## NiWO₄ (nickel tungsten oxide) (P2/c)
DFT-PBEsol results
remark: without LO-TO splitting
highest optical phonon frequency at Γ: 823 cm^-1
expt.: highest zone-centre phonon 890 cm⁻¹ (wolframite, monoclinic P2/c, powder, Raman spectroscopy)

## normal spinel MgAl₂O₄
r2SCANh results
remark: without LO-TO splitting
highest optical phonon frequency at Γ: 780 cm^-1
expt.: highest zone-centre phonon 782 cm⁻¹ (cubic spinel, single crystal, Raman spectroscopy)

## Bi2MnTe4 (R-3m)
r2SCAN+rVV10, harmonic results
remark: without LO-TO splitting
highest optical phonon frequency at Γ: 157 cm^-1

## orthorhombic PdSe₂ (Pbca)
DFT (LDA) results
remark: without LO-TO splitting
highest optical phonon frequency at Γ: 195 cm^-1
expt.: highest zone-centre phonon 271.5 cm⁻¹ (orthorhombic puckered pentagonal layered, 300 K, Raman)

## ZnWO₄ (zinc tungsten oxide) (P2/c)
optB86b-vdW results
remark: without LO-TO splitting
highest optical phonon frequency at Γ: 876 cm^-1
expt.: highest zone-centre phonon 906.9 cm⁻¹ (Raman scattering)

## 1T-VSe₂
BEEF-vdW results
remark: without LO-TO splitting
highest optical phonon frequency at Γ: 305 cm^-1

## cubic Ag₂MoO₄
DFT-PBE results
remark: without LO-TO splitting
highest optical phonon frequency at Γ: 832 cm^-1
expt.: highest zone-centre phonon 873 cm⁻¹ (powder, micro-Raman)

## rock-salt LaS (Fm3̄m)
DFT-HSE06 results
remark: without LO-TO splitting
highest optical phonon frequency at Γ: 264 cm^-1

## tetragonal SrMoO₄
PBE+U results
remark: without LO-TO splitting
highest optical phonon frequency at Γ: 872 cm^-1
expt.: highest zone-centre phonon 887 cm⁻¹ (powder, Raman)

## monoclinic KLuW₂O₈
DFT-HSE06 results
remark: without LO-TO splitting
highest optical phonon frequency at Γ: 967 cm^-1

## TiS₃ (titanium sulfide) (P2₁/m)
PBE0 results
remark: without LO-TO splitting
highest optical phonon frequency at Γ: 595 cm^-1
expt.: highest zone-centre phonon 559 cm⁻¹ (type B, Ag diatomic stretching mode, Raman scattering)

## RbClO3 (R3m)
rev-vdW-DF2 results
remark: without LO-TO splitting
highest optical phonon frequency at Γ: 877 cm^-1

## Cu3N (Pm-3m)
B3LYP results
remark: without LO-TO splitting
highest optical phonon frequency at Γ: 615 cm^-1
expt.: Cu3N (cubic anti-ReO3, Pm-3m): highest zone-centre phonon 629.1 cm⁻¹ (film, FTIR reflectivity and transmissivity)

## 9R-BaRuO3 (R-3m)
DFT (LDA) results
remark: without LO-TO splitting
highest optical phonon frequency at Γ: 716 cm^-1
expt.: highest zone-centre phonon 625 cm⁻¹ (9-layer polytype, single crystal, 300 K, Raman scattering)

## zircon LuVO₄
rVV10 results
remark: without LO-TO splitting
highest optical phonon frequency at Γ: 881 cm^-1
expt.: highest zone-centre phonon 901 cm⁻¹ (Raman)

## ZrSiS (P4/nmm)
r2SCAN+D4 results
remark: without LO-TO splitting
highest optical phonon frequency at Γ: 348 cm^-1
expt.: highest zone-centre phonon 347 cm⁻¹ (tetragonal PbFCl-type, single crystal, 300 K, Raman spectroscopy)

## hcp Zn (P63/mmc)
RPBE results
remark: without LO-TO splitting
highest optical phonon frequency at Γ: 118 cm^-1
expt.: highest zone-centre phonon 4.57 THz (hcp, 80 K, Γ3+ mode)

## CsCl-type CsI (Pm3̄m)
BLYP results
remark: without LO-TO splitting
highest optical phonon frequency at Γ: 36 cm^-1
expt.: highest zone-centre phonon 63.71 cm⁻¹ (measured phonon dispersion)

## wurtzite GaN (P63mc)
PBEsol, harmonic, on the crystal relaxed again in that results
remark: without LO-TO splitting
highest optical phonon frequency at Γ: 678 cm^-1
expt.: highest zone-centre phonon 692 cm⁻¹ (300 K, inelastic x-ray scattering)

## tetragonal BiOI
vdW-DF3-opt2 results
remark: without LO-TO splitting
highest optical phonon frequency at Γ: 425 cm^-1

## Ta₂AlC MAX phase (P6₃/mmc)
SCAN results
remark: without LO-TO splitting
highest optical phonon frequency at Γ: 672 cm^-1

## 312 MAX phase Ti₃GeC₂
r2SCAN, harmonic results
remark: without LO-TO splitting
highest optical phonon frequency at Γ: 675 cm^-1
expt.: highest zone-centre phonon 664 cm⁻¹ (highest Raman-active mode, A1g, Raman spectroscopy)

## zircon-type HoPO₄
PET-OMat, harmonic, on a structure that the potential relaxed and DFT didn't results
remark: without LO-TO splitting
highest optical phonon frequency at Γ: 1012 cm^-1
expt.: highest zone-centre phonon 1055 cm⁻¹ (295 K, micro-Raman)

## zinc-blende AlAs (F-43m)
HSE06+D3 results
remark: without LO-TO splitting
highest optical phonon frequency at Γ: 376 cm^-1
expt.: highest zone-centre phonon 363 cm⁻¹ (zinc blende, Raman)